Computed values

Calculations on ordered In0.5Al1.5NAs (space group Cmm2, orthorhombic) with HSE yield a density of states within about 0.2 eV of the Fermi energy of 0.175 states/eV per atom. Calculations on In8Al2P8BiSb (space group Pm, monoclinic) (-1% isotropic strain within the (010) plane) with HSE12s yield a calculated minimum direct energy gap of 0.594 eV. Calculations on Nb2C (space group P-3m1, trigonal) (ε_biax = +2% in the (11-20) plane, all other strains zero) with MACE-MPA-0 (machine-learned potential) yield an energy difference ΔE with respect to the unstrained lattice of 16.33 meV/atom and a mean biaxial stress (tension positive) of 8.684 GPa. Calculations on C6H7FO3 (space group P1) with HSE06+D3 yield an a of 5.144 Å, a unit-cell edge length b of 5.248 Å, a lattice parameter c of 6.043 Å, a theoretical density of 1.724 g/cm^3, a ⟨dNN⟩ of 1.164 Å and a shortest C–neighbor distance in the first coordination shell of 1.085 Å. Experiment gives it a = 5.172, b = 5.281, c = 6.082 Å (150 K, X-ray diffraction, on the paper's own axes). Calculations on Fe3Al2Ge (space group R-3m, rhombohedral) with PET-OMat-S (machine-learned potential) (remark: not the ground state; without LO-TO splitting) yield a highest phonon wavenumber at q = 0 (without LO–TO splitting) of 413 cm-1. Calculations on Sc3RuIr2In3 (space group P-62m) with vdW-DF-cx (remark: doubtful) yield a density of states within about 0.2 eV of the Fermi energy of 0.820 states/eV per atom. With HSE, we obtain for ordered Hg0.375Zn0.625S0.75Se0.25 (space group P3m1, trigonal) (ε_biax = +1.6% in the (0001) plane, all other strains zero) a calculated electronic band gap of 0.78 eV. Calculations on Sr6SnO8 (space group Fm-3m) with r²SCAN yield a conduction-band effective mass of 0.39 m_e.